r2SCAN+D3(BJ) run on O1-NiO2 (space group P-3m1), +3.6% shear strain between [1-100] and [0001] finished: lowest optical-branch frequency at the BZ center (negative for an imaginary mode) = 531.4 cm^-1
GGA-PBEsol run on Cu3Au-type HfIr3 finished: volume = 15.1 Å³ per atom; vs observed: volume 15.23 Å³/atom (diffraction)
MACE-MPA-0 (machine-learned potential) run on Hf8In (space group I4/mmm) finished: shear modulus (VRH average) = 41.57 GPa, polycrystalline Young's modulus (Hill) = 111.1 GPa, second-order elastic constant C11 = 173.5 GPa, second-order elastic constant C12 = 62.68 GPa, second-order elastic constant C13 = 101.5 GPa, second-order elastic constant C33 = 137.0 GPa
HSE06 run on Mg3NCl2I (space group Pm) finished: conduction-band effective mass = 0.32 m₀
PBEsol+D3(BJ) run on ε1-copper germanide (space group Pmmn), -0.75% equibiaxial strain in (001) finished: density of states within about 0.2 eV of the Fermi energy = 0.272 states/eV per atom
GFN1-xTB (tight binding) run on CTi2 (space group P-3m1) finished: lowest optical-branch frequency at the BZ center (negative for an imaginary mode) = 206.3 cm^-1
HSE06 run on GdSiO (space group C2/m), +1% axial strain in the [11-20] direction finished: largest atomic spin magnetic moment = 6.934 Bohr magnetons, strain energy per atom = 0.934 meV atom⁻¹, uniaxial stress σ (positive in tension) = 1.680 GPa
r2SCAN+D3(BJ) run on AsPTe3 (space group Cm) finished: volume = 28.3 Å³ per atom
GGA-PBEsol run on LuZn3InO6 (space group R3m) finished: bulk modulus B0 = 135 GPa
r2SCAN+rVV10 run on L12 ZnPt3 (space group Pm-3m), on the lattice of CoPt3 (remark: doubtful) finished: density of states within about 0.2 eV of the Fermi energy = 0.854 states/eV per atom, Fermi velocity averaged over the Fermi surface = 4.317 10⁵ m/s
PBEsol on HSE06 bands + spin-orbit coupling run on YTeH (space group P-6m2), -1.2% axial strain in the [0001] direction finished: isotropic average of the electron mobility at T = 300 K = 436.0 cm²/(V s), electron mobility along the stress direction at 300 K = 187.4 cm²/(V s), mean electron mobility transverse to the applied stress at 300 K = 560.3 cm²/(V s), μp at 300 K (isotropic average) = 642.2 cm²/(V s), hole mobility along the stress direction at 300 K = 217.8 cm²/(V s), μp (⊥ stress, avg., 300 K) = 854.4 cm²/(V s)
LDA run on Sn2Pb2S2TeSe (space group Pm), -1.2% uniaxial strain along [100] finished: strain energy per atom = 0.361 meV atom⁻¹, uniaxial stress σ (positive in tension) = -0.355 GPa